Calculated properties

ScInN2 (space group C2/m) by DFT-PBEsol -> volume 11.8 Å³/atom
VW4Ge3Si7 (space group Cm) by PET-OMat-S (machine-learned potential) -> volume 14.0 Å³/atom
HfTiSi2 (space group P21/m) by DFT-PBE -> volume 16.1 Å³/atom
Cu3Cr2NiO6 (space group C2/m) by PBE+U -> volume 11.4 Å³/atom
C54-TiSi2, uniaxial strain ε = -2.4% along [010] by PET-MAD-S 1.6 (machine-learned potential) -> volume 13.6 Å³/atom; vs lab value: unstrained TiSi2 (Fddd): volume 14.14 Å³/atom (diffraction)
CoAg2Cu (space group Pmm2), +1.5% biaxial strain in the (001) plane by DFT-PBEsol -> volume 14.1 Å³/atom
Si2N2O (space group Cmc21), uniaxial strain ε = +2% along [001] by DFT-PBEsol -> volume 12.2 Å³/atom; vs lab value: unstrained Si2N2O (Cmc21): volume 11.76 Å³/atom (diffraction)
TiTaSiGe (space group Pmn21) by PET-OMat-S (machine-learned potential) -> volume 16.2 Å³/atom
CuZnO2 (space group P-6m2) by MACE-MPA-0 (machine-learned potential) -> volume 11.4 Å³/atom
Al2GaPAs2 (space group Immm), under an applied pressure of 2 GPa by DFT-r2SCAN -> volume 17.4 Å³/atom
In2AlAsSb2 (space group Imm2), +3.6% biaxial strain parallel to (100) by DFT-r2SCAN -> volume 32.3 Å³/atom
MoWO5 (space group Cmcm) by PET-OMAD-S (machine-learned potential) -> volume 17.5 Å³/atom